{"formula": "B2 nickel monoaluminide", "sg": "No. 221", "case": "uniaxial strain ∥ [110]: +2%, transverse dimensions constant", "xc": "GGA-PBEsol", "electronic density of states near the Fermi level (within about 0.2 eV) [states/eV per atom]": 0.423, "avg. Fermi velocity vF [10⁵ m/s]": 6.901, "strain energy [meV/atom]": 4.640, "σ_uniaxial (tensile > 0) [GPa]": 6.118}
{"formula": "Hf2MoZr", "sg": "No. 123", "xc": "GGA-PBEsol", "electronic density of states near the Fermi level (within about 0.2 eV) [states/eV per atom]": 1.470, "avg. Fermi velocity vF [10⁵ m/s]": 3.567, "polycrystalline shear modulus in the Voigt-Reuss-Hill approximation [GPa]": 37.81, "Young's modulus (Voigt–Reuss–Hill average) [GPa]": 102.8, "second-order elastic constant C11 [GPa]": 203.3, "second-order elastic constant C12 [GPa]": 87.76}
{"formula": "NiPtAl2", "sg": "P4/mmm", "case": "+1.6% uniaxial strain along [001]", "xc": "HSE06 hybrid DFT", "electronic density of states near the Fermi level (within about 0.2 eV) [states/eV per atom]": 0.326, "avg. Fermi velocity vF [10⁵ m/s]": 8.452, "strain energy [meV/atom]": 1.178, "σ_uniaxial (tensile > 0) [GPa]": 1.470}
{"formula": "Nb2V2CN3", "sg": "P3m1", "xc": "HSE06 hybrid DFT", "electronic density of states near the Fermi level (within about 0.2 eV) [states/eV per atom]": 0.335}
{"formula": "HfZn", "sg": "No. 129", "xc": "WC", "electronic density of states near the Fermi level (within about 0.2 eV) [states/eV per atom]": 0.685, "avg. Fermi velocity vF [10⁵ m/s]": 3.442}
{"formula": "Cd2Ge", "sg": "No. 225", "xc": "DFT-LDA", "electronic density of states near the Fermi level (within about 0.2 eV) [states/eV per atom]": 0.243, "avg. Fermi velocity vF [10⁵ m/s]": 9.700, "polycrystalline shear modulus in the Voigt-Reuss-Hill approximation [GPa]": 10.55, "Young's modulus (Voigt–Reuss–Hill average) [GPa]": 30.00, "second-order elastic constant C11 [GPa]": 74.58, "second-order elastic constant C12 [GPa]": 57.79}
{"formula": "K", "sg": "Im-3m", "case": "+2% biaxial strain in the (001) plane, other dimensions held", "xc": "DFT-LDA", "electronic density of states near the Fermi level (within about 0.2 eV) [states/eV per atom]": 0.666, "avg. Fermi velocity vF [10⁵ m/s]": 8.733, "direction-averaged Drude plasma frequency [eV]": 4.662, "basal-plane Drude plasma energy ħω_p [eV]": 4.661, "ħω_p,c [eV]": 4.665, "(ρλ)_avg over directions [10⁻¹⁶ Ω m²]": 19.62, "expt.": "unstrained K (Im-3m): plasma energy = 3.94 eV (from optical plasma edge, core polarisation neglected), plasma energy = 3.84 eV (300 K, extrapolated from infrared, Drude fit from infrared); unstrained K (bcc, Im-3m): plasma energy = 3.72 eV (optical)"}
{"formula": "Mn4STe3", "sg": "R3m", "case": "on the lattice of Zn4STe3", "xc": "r2SCAN meta-GGA", "electronic density of states near the Fermi level (within about 0.2 eV) [states/eV per atom]": 0.239, "spin polarisation of the electronic states near the Fermi level [%]": -61.36, "highest spin magnetic moment among all atomic sites [Bohr magnetons]": 4.503}
{"formula": "Si2Ta2Ti", "sg": "No. 127", "xc": "WC", "electronic density of states near the Fermi level (within about 0.2 eV) [states/eV per atom]": 0.291}
{"formula": "BaIn2", "sg": "No. 74", "case": "-0.75% (001) biaxial strain", "xc": "WC", "electronic density of states near the Fermi level (within about 0.2 eV) [states/eV per atom]": 0.238, "strain energy [meV/atom]": 0.658, "average in-plane normal stress (+ tensile, − compressive) [GPa]": -0.469}
{"formula": "Co4HfNbSi4", "sg": "No. 65", "xc": "v2-sregTM", "electronic density of states near the Fermi level (within about 0.2 eV) [states/eV per atom]": 0.445}
{"formula": "GaMg2Zr", "sg": "No. 139", "xc": "r2SCAN meta-GGA", "electronic density of states near the Fermi level (within about 0.2 eV) [states/eV per atom]": 0.875, "avg. Fermi velocity vF [10⁵ m/s]": 3.686}
{"formula": "GeInN2Zr4", "sg": "No. 187", "xc": "r2SCAN meta-GGA", "electronic density of states near the Fermi level (within about 0.2 eV) [states/eV per atom]": 0.420}
{"formula": "CoIn2Ni", "sg": "No. 123", "xc": "PBEsol+SOC", "electronic density of states near the Fermi level (within about 0.2 eV) [states/eV per atom]": 0.517, "highest spin magnetic moment among all atomic sites [Bohr magnetons]": 0.751, "maximum absolute local orbital moment [Bohr magnetons]": 0.051}
{"formula": "CuLaNiSi2", "sg": "No. 119", "case": "in the unit cell of ZrNiCuSi2", "xc": "WC", "electronic density of states near the Fermi level (within about 0.2 eV) [states/eV per atom]": 0.575}
{"formula": "CaMg2Pt3", "sg": "No. 123", "case": "in the unit cell of CaMg2Au3", "xc": "GGA-PBEsol", "electronic density of states near the Fermi level (within about 0.2 eV) [states/eV per atom]": 0.414}
{"formula": "B2 cobalt monoaluminide", "sg": "No. 221", "xc": "DFT-LDA", "electronic density of states near the Fermi level (within about 0.2 eV) [states/eV per atom]": 0.449, "avg. Fermi velocity vF [10⁵ m/s]": 3.051}
{"formula": "BaCdRh2", "sg": "No. 166", "xc": "GGA-PBEsol", "electronic density of states near the Fermi level (within about 0.2 eV) [states/eV per atom]": 0.610, "polycrystalline shear modulus in the Voigt-Reuss-Hill approximation [GPa]": 27.87, "Young's modulus (Voigt–Reuss–Hill average) [GPa]": 74.15, "second-order elastic constant C11 [GPa]": 184.8, "second-order elastic constant C12 [GPa]": 83.63, "second-order elastic constant C13 [GPa]": 21.20}
{"formula": "CuLaSc2", "sg": "No. 99", "xc": "r²SCAN+SOC", "electronic density of states near the Fermi level (within about 0.2 eV) [states/eV per atom]": 1.609, "avg. Fermi velocity vF [10⁵ m/s]": 1.858}
{"formula": "PdPtGe", "sg": "P4/nmm", "case": "on the lattice of PdNiGe", "xc": "SCAN", "electronic density of states near the Fermi level (within about 0.2 eV) [states/eV per atom]": 0.134}
{"formula": "Hf3Al2B4", "sg": "R32", "case": "+1.6% uniaxial strain along [1-100], other dimensions held", "xc": "GGA-PBEsol", "electronic density of states near the Fermi level (within about 0.2 eV) [states/eV per atom]": 0.128, "strain energy [meV/atom]": 3.372, "σ_uniaxial (tensile > 0) [GPa]": 5.410}
{"formula": "Heusler TiCo2Al", "sg": "Fm-3m", "case": "+3.6% biaxial strain in the (001) plane", "xc": "BLYP", "electronic density of states near the Fermi level (within about 0.2 eV) [states/eV per atom]": 0.498, "avg. Fermi velocity vF [10⁵ m/s]": 2.619, "spin polarisation of the electronic states near the Fermi level [%]": 68.62, "highest spin magnetic moment among all atomic sites [Bohr magnetons]": 0.612, "strain energy [meV/atom]": 24.48, "average in-plane normal stress (+ tensile, − compressive) [GPa]": 8.116, "expt.": "unstrained TiCo2Al (Fm-3m): ordered moment = 0.35 μB (for Co)"}
{"formula": "Pd3Si2", "sg": "No. 166", "case": "-1.2% (0001) biaxial strain", "xc": "r2SCAN meta-GGA", "electronic density of states near the Fermi level (within about 0.2 eV) [states/eV per atom]": 0.431, "average in-plane normal stress (+ tensile, − compressive) [GPa]": -2.994}
{"formula": "Os2O5", "sg": "C2/m", "xc": "DFT-LDA", "electronic density of states near the Fermi level (within about 0.2 eV) [states/eV per atom]": 0.353}
{"formula": "GeS3SnTe", "sg": "No. 156", "case": "-1% (0001) biaxial strain", "xc": "r²SCAN+rVV10", "electronic density of states near the Fermi level (within about 0.2 eV) [states/eV per atom]": 0.293}
{"formula": "AlMn2Mo", "sg": "No. 225", "xc": "AM05", "electronic density of states near the Fermi level (within about 0.2 eV) [states/eV per atom]": 0.817, "avg. Fermi velocity vF [10⁵ m/s]": 2.449, "spin polarisation of the electronic states near the Fermi level [%]": -65.26, "highest spin magnetic moment among all atomic sites [Bohr magnetons]": 0.628}
{"formula": "AuInY2", "sg": "No. 123", "xc": "GGA-PBEsol", "electronic density of states near the Fermi level (within about 0.2 eV) [states/eV per atom]": 0.615, "polycrystalline shear modulus in the Voigt-Reuss-Hill approximation [GPa]": 32.77, "Young's modulus (Voigt–Reuss–Hill average) [GPa]": 86.03, "second-order elastic constant C11 [GPa]": 109.3, "second-order elastic constant C12 [GPa]": 54.55, "second-order elastic constant C13 [GPa]": 64.15}
{"formula": "BiSbZr2", "sg": "No. 160", "case": "-2.25% strain applied along the [0001] axis", "xc": "r2SCAN meta-GGA", "electronic density of states near the Fermi level (within about 0.2 eV) [states/eV per atom]": 0.282, "avg. Fermi velocity vF [10⁵ m/s]": 2.933, "strain energy [meV/atom]": 3.008, "σ_uniaxial (tensile > 0) [GPa]": -1.656}
{"formula": "Ta4W2Ru3", "sg": "P-3m1", "xc": "MS0", "electronic density of states near the Fermi level (within about 0.2 eV) [states/eV per atom]": 0.869}
{"formula": "AgCu3Pt2", "sg": "No. 123", "xc": "r²SCAN+D3(BJ)", "electronic density of states near the Fermi level (within about 0.2 eV) [states/eV per atom]": 0.420}
{"formula": "S2TaTe2W", "sg": "No. 156", "xc": "HSE06 hybrid DFT", "electronic density of states near the Fermi level (within about 0.2 eV) [states/eV per atom]": 0.433}
{"formula": "Ni2Ta5", "sg": "No. 139", "case": "in the unit cell of Ta5Pd2", "xc": "HSE06 hybrid DFT", "electronic density of states near the Fermi level (within about 0.2 eV) [states/eV per atom]": 0.793}